Computed values

tetragonal Ga3P2As (No. 119), -1% biaxial strain parallel to (001) / GFN1-xTB (tight binding) (remark: without LO-TO splitting) / highest optical phonon frequency at Γ: 333 1/cm
monoclinic InAl3As3N (No. 6) / DFT (PBEsol) (remark: without LO-TO splitting) / highest optical phonon frequency at Γ: 616 1/cm
orthorhombic CdBe3S3Se (No. 25), -1.5% axial strain in the [100] direction / DFT (r2SCAN) (remark: without LO-TO splitting) / highest optical phonon frequency at Γ: 621 1/cm
orthorhombic Ca2CuO3 (No. 71), +1.5% axial strain in the [001] direction / DFT (PBEsol) (remark: without LO-TO splitting) / highest optical phonon frequency at Γ: 675 1/cm [experiment: unstrained Ca2CuO3 (Immm): highest zone-centre phonon 670 cm⁻¹ (powder, FTIR transmission)]
triclinic CdZnSi2SbP3 (No. 1), 8 GPa / DFT (PBEsol) (remark: without LO-TO splitting) / highest optical phonon frequency at Γ: 529 1/cm
orthorhombic FeAu5 (No. 65) / EAM (force field) (remark: without LO-TO splitting) / highest optical phonon frequency at Γ: 177 1/cm
α-ZnP2 (P43212), +1% biaxial strain in the (001) plane / DFT (r2SCAN) (remark: without LO-TO splitting) / highest optical phonon frequency at Γ: 476 1/cm
cubic RhRuAl2 (No. 225) / PET-OMAD-S (machine-learned potential) (remark: without LO-TO splitting) / highest optical phonon frequency at Γ: 337 1/cm
monoclinic Nb2Ta (No. 12), +0.5% axial strain in the [100] direction / DFT (PBEsol) (remark: doubtful: it relaxed to a cell whose proportions differ from the given one's by over 8%; without LO-TO splitting) / highest optical phonon frequency at Γ: 196 1/cm
BaTa2O6 (P-31m) / PET-OMAD-S (machine-learned potential) (remark: without LO-TO splitting) / highest optical phonon frequency at Γ: 742 1/cm
GeSiC (P3m1) / DFT (PBEsol) (remark: without LO-TO splitting) / highest optical phonon frequency at Γ: 717 1/cm
tetragonal SrPtSn2Si (No. 107), using the BaPtSn2Si cell parameters / PET-OMat-S (machine-learned potential) (remark: without LO-TO splitting) / highest optical phonon frequency at Γ: 327 1/cm
monoclinic CuCdGaS3 (No. 8), -1.5% biaxial strain parallel to (001) / DFT (r2SCAN) (remark: without LO-TO splitting) / highest optical phonon frequency at Γ: 374 1/cm
hexagonal Ni3Pb (No. 194) / EAM (force field) (remark: doubtful: it relaxed to a cell whose proportions differ from the given one's by over 8%; without LO-TO splitting) / highest optical phonon frequency at Γ: 236 1/cm
tetragonal KHgF (No. 129) / DFT (PBEsol) (remark: without LO-TO splitting) / highest optical phonon frequency at Γ: 217 1/cm
orthorhombic NbPt2 (No. 71), +1.6% biaxial strain parallel to (001) / DFT (PBEsol) (remark: without LO-TO splitting) / highest optical phonon frequency at Γ: 183 1/cm
monoclinic LuTaO4 (No. 13) / hybrid DFT (HSE06) (remark: without LO-TO splitting) / highest optical phonon frequency at Γ: 832 1/cm
triclinic CuAgZnSiSTe3 (No. 1), (001) biaxial strain, ε_∥ = +1.6%, ε_⊥ = 0 / DFT (r2SCAN) (remark: without LO-TO splitting) / highest optical phonon frequency at Γ: 411 1/cm
HfTaB4 (Pmmm) / hybrid DFT (HSE06) (remark: without LO-TO splitting) / highest optical phonon frequency at Γ: 808 1/cm
tetragonal YMn2Sn2 (No. 139) / hybrid DFT (HSE06) (remark: not the ground state; without LO-TO splitting) / highest optical phonon frequency at Γ: 208 1/cm
rhombohedral BaPdHgGa (No. 160) / DFT (PBEsol) (remark: without LO-TO splitting) / highest optical phonon frequency at Γ: 172 1/cm
CdGeN2 (I-42d) / PET-MAD-S 1.6 (machine-learned potential) (remark: without LO-TO splitting) / highest optical phonon frequency at Γ: 773 1/cm
trigonal K3HF2 (No. 164) / PET-MAD-S 1.6 (machine-learned potential) (remark: without LO-TO splitting) / highest optical phonon frequency at Γ: 778 1/cm
orthorhombic ScTiNO2 (No. 24) / DFT (PBEsol) (remark: without LO-TO splitting) / highest optical phonon frequency at Γ: 864 1/cm